Compound; Space group; Case; Functional; Remark; Calculated band gap Eg [eV]; lab value
tetragonal PdCoCaGe2; I-4m2; (100) facet, film thickness 6.1 Å; r²SCAN; -; 0.0; -
hexagonal NiRhP; P-62m; (10-10) facet, film thickness 5.1 Å; HSE; -; 0.0; -
orthorhombic Hg2CdSTe2; Imm2; (100) facet, film thickness 11.2 Å; HSE; -; 1.1; -
hexagonal ordered InP0.5As0.5; P-6m2; -; HSEsol; -; 0.0; -
Co3Cu3Sn2; Pmmm; -; PBEsol+DMFT; -; 0.0; -
monoclinic Sc5RbTe8; C2/m; -; HSE; -; 1.1; -
HfPd4Zn5; P4/mmm; (110) surface, 8.7 Å film; HSE12; -; 0.0; -
trigonal Al2Pd4Mg3; P-3m1; (11-20) facet, film thickness 8.7 Å; GGA-PBEsol; -; 0.0; -
BeCN2; -; thin (100)-oriented layer, around 9 Å in thickness, indices relative to the ordered structure's axes, outermost C exchanged for Si; DFT-LDA; -; 0.4; -
trigonal CoFe4; P-3m1; (10-10) facet, film thickness 4.2 Å; HSE; -; 0.0; -
rhombohedral WMoPbK2O8; R3m; -; GW (G0W0 from r2SCAN); doubtful: the step to a band edge, which was taken from another method's bands, may not hold here; 5.4; -
Cu2HgSiS4; Pmn21; -; r²SCAN; -; 0.7; -
Zn5Mn2; -; thin (001)-oriented layer, thickness ≈ 10 Å, indexed as {11-23} in the underlying hexagonal cell, Cr substituted for the outermost Mn; DFT-LDA; -; 0.0; -
orthorhombic Ir2Mo; Cmcm; (010) facet, film thickness 14.3 Å; GGA-PBEsol; -; 0.0; -
monoclinic ordered Sn0.5Ge0.5Pb3Se4; Cm; -; HSE; -; 0.5; -
rhombohedral BiAuPd4Mg2; R-3m; (11-20) facet, film thickness 11.3 Å; HSE; -; 0.0; -
trigonal Ti2NbSiC4; P3m1; (11-20) facet, film thickness 6.5 Å; HSE; -; 0.0; -
rhombohedral cesium strontium bromide; R-3; -; HSE; -; 5.7; -
tetragonal USbTe; P4/nmm; -; HSE03; -; 0.0; band gap = 0 eV (a metal, no gap)
tetragonal Pt4Co; I4/m; (110) facet, film thickness 4.3 Å; PBEsol+DMFT; -; 0.0; -
rhombohedral BiScSrBaO6; R3; -; HSE; -; 3.5; -
hexagonal Mo2NbTiN4; P-6m2; (11-20) facet, film thickness 4.3 Å; HISS; -; 0.0; -
Tl4InBr5; I4/m; -; GW (G0W0 from r2SCAN); -; 3.2; -
trigonal PtSbSe; P3m1; (11-20) facet, film thickness 11.7 Å; r2SCAN+SOC; -; 0.0; -